{"formula": "TaMo2", "sg": "I4/mmm, #139", "case": "Mn(Mo), 1/18 substitution", "xc": "DFT-PBEsol", "remark": "doubtful", "substitutional energy [eV]": 0.56}
{"formula": "Gd3CuSnS7", "sg": "P6_3, #173", "xc": "DFT-r2SCAN", "largest atomic spin magnetic moment [μ_B]": 6.767}
{"formula": "Pt2ZnGe2", "sg": "P-3m1", "case": "(11-20) surface, 8.6 Å film", "xc": "DFT-r2SCAN", "surface energy σ [J m-2]": 0.78}
{"formula": "ScMnO3", "sg": "P2_1/c, #14", "xc": "DFT-HSE06", "remark": "not the ground state", "length of lattice vector a [Å]": 5.063, "length of lattice vector b [Å]": 5.335, "cell parameter along the c axis [Å]": 8.998, "expt.": "a = 5.053 Å (293 K, on the paper's own axes)"}
{"formula": "Cu2Zn3", "sg": "Fdd2, #43", "xc": "DFT-PBEsol", "D(E) averaged from about 0.2 eV below to about 0.2 eV above E_F [states/eV per atom]": 0.228}
{"formula": "Hg6Zn3TeS5Se3", "sg": "Cm, #8", "case": "pair in the far arrangement", "xc": "DFT-r2SCAN", "remark": "doubtful: the reference from which the result counts may be unsound", "binding energy E_b of the defect pair (negative for attraction) [eV]": -0.167}
{"formula": "LiAgMn2TiSe6", "sg": "P312", "xc": "DFT-PBEsol", "D(E) averaged from about 0.4 eV below to about 0.4 eV above E_F [states/eV per atom]": 0.576, "near-E_F spin polarization [%]": 17.91, "largest atomic spin magnetic moment [μ_B]": 3.584, "mixing enthalpy with respect to P-31m Ag2Mn2TiSe6 and P-31m Li2Mn2TiSe6 [meV/atom]": 0.220}
{"formula": "Ge4TeS3Se4", "sg": "P1, #1", "xc": "PET-MAD-S 1.6+D3(BJ) (machine-learned potential)", "compression modulus [GPa]": 15}
{"formula": "Nb2MoWPt2Al10", "sg": "Fmm2, #42", "xc": "DFT-r2SCAN", "D(E) averaged from about 0.4 eV below to about 0.4 eV above E_F [states/eV per atom]": 0.415, "mixing enthalpy with respect to Pmm2 NbMoPtAl5 and Pmm2 NbWPtAl5 [meV/atom]": -0.661}
{"formula": "La2GeI2", "sg": "R-3m, #166", "case": "2D sheet, N = 2 layers", "xc": "DFT (LDA)", "calculated smallest direct gap [eV]": 0.264}
{"formula": "MgSc4PtCu2", "sg": "R-3m, #166", "xc": "r2SCAN+SOC", "D(E) averaged from about 0.4 eV below to about 0.4 eV above E_F [states/eV per atom]": 0.712}
{"formula": "Sc3Pd2Zn3", "sg": "P-62m, #189", "xc": "MACE-MPA-0 (machine-learned potential)", "elastic stiffness constant C44 [GPa]": 42.57, "Poisson's ratio (Hill)": 0.314, "longitudinal acoustic velocity (polycrystalline average) [km s⁻¹]": 4.365, "v_t (polycrystal) [km s⁻¹]": 2.273, "elastic Debye temperature θ_D [K]": 286.1}
{"formula": "Ca2NbN3", "sg": "Cmc2_1, #36", "case": "H(i) (q = 0), supercell of 36 atoms", "xc": "DD-r2SCANH", "calculated width of the largest electronic gap close to E_F [eV]": 2.696, "calculated highest occupied to lowest unoccupied eigenvalue gap [eV]": 1.327, "total magnetic moment per cell [μ_B]": 1, "largest atomic spin magnetic moment [μ_B]": 0.318}
{"formula": "Mg14CuAl", "sg": "P-6m2", "case": "neutral Cu interstitial, 48-atom cell, from the pure elements", "xc": "DFT-HSE06", "remark": "doubtful: it includes the strain energy of another functional's geometry", "energy of formation [eV]": 0.37}
{"formula": "Ga4P3Sb", "sg": "Amm2", "case": "As substituting for Sb, 1 in 4", "xc": "DFT-r2SCAN", "length of lattice vector a [Å]": 3.952, "length of lattice vector b [Å]": 7.921, "cell parameter along the c axis [Å]": 11.19, "doped-site bond distance d_avg, averaged over the 4 nearest neighbours [Å]": 2.413, "relative variation of the volume per atom [%]": -1.689}
{"formula": "YNiCuSi2", "sg": "I-4m2, #119", "xc": "DFT-r2SCAN", "volume [Å³ per atom]": 15.2}